Computed values

| formula | space group | case | method | result | experiment |
|---|---|---|---|---|---|
| YPd2Al | P63/mmc | - | DFT (r2SCAN) | lattice parameter a 4.348 Å; c-axis lattice parameter 9.142 Å; crystal density 7.293 g cm⁻³; nearest-neighbor distance averaged over all atoms 2.698 Å | a = 4.339, c = 9.105 Å (single crystal, single-crystal X-ray diffraction) |
| Cu4MgCd3Bi4 | P-43m | - | DFT (LDA) | density of states within about 0.4 eV of the Fermi energy 0.298 states/eV per atom | - |
| Pb3SeTe2 | I4/mmm | - | revTPSS | volume 32.7 Å^3/atom | - |
| Fe2Pd3Ni3 | Pm | - | PBEsol+SOC | magnetic moment 1.05 μ_B/atom | - |
| KCdCO3H | P-6m2 | - | DFT (r2SCAN) | ΔH_f -1.33 eV atom⁻¹ | - |
| CoNiPt2 | P-6m2 | - | r2SCAN+rVV10 | density of states within about 0.2 eV of the Fermi energy 0.973 states/eV per atom; spin polarization P close to the Fermi level -66.49 %; largest atomic spin magnetic moment 2.141 μB | - |
| MgZrTe2 | P63/mmc | - | WC | calculated bandgap energy 0.32 eV | - |
| UPd5Al2 | I4/mmm | under biaxial strain of +1.5% in the (110) plane | DFT (PBEsol) | lattice strain perpendicular to the (110) planes -1.588 % | - |
| ordered In0.625Ga0.375As | Pmm2 | Pmm2 ordered phase, 38% dissimilar pairs | LAK | calculated bandgap energy 0.64 eV | - |
| Sr2AsBr | R-3m | - | hybrid DFT (HSE06) | incompressibility 29 GPa | - |
| Ag3Cu3Sn2 | R3m | - | PET-OMat-S (machine-learned potential) | lowest ω_opt(Γ) (< 0 if imaginary) 32.72 cm^-1 | - |
| SnSi6CGe6 | R3m | - | DFT (r2SCAN) | volume 20.7 Å^3/atom | - |
| ordered Mg0.8Zn0.2Se | R3m | - | DFT (PBEsol) | electron effective mass m* 0.16 m_e | - |
| VMo3S7Se | Cm | - | rVV10 | ΔH_f -0.92 eV atom⁻¹ | - |
| Mn3Sn2 | Pnma | - | DFT (PBEsol) | density of states within about 0.4 eV of the Fermi energy 0.933 states/eV per atom; spin polarization P close to the Fermi level -8.02 %; largest atomic spin magnetic moment 2.398 μB | ordered moment = 3 μB (powder, for Mn, neutron diffraction at low temperature) |
| CsGeBiCl6 | P312 | - | DFT (PBEsol) | crystal density 3.253 g cm⁻³; nearest-neighbor distance averaged over all atoms 2.756 Å; lattice parameter a 6.960 Å; c-axis lattice parameter 7.631 Å; average of the 2 shortest interatomic distances from the Cl site 2.688 Å | - |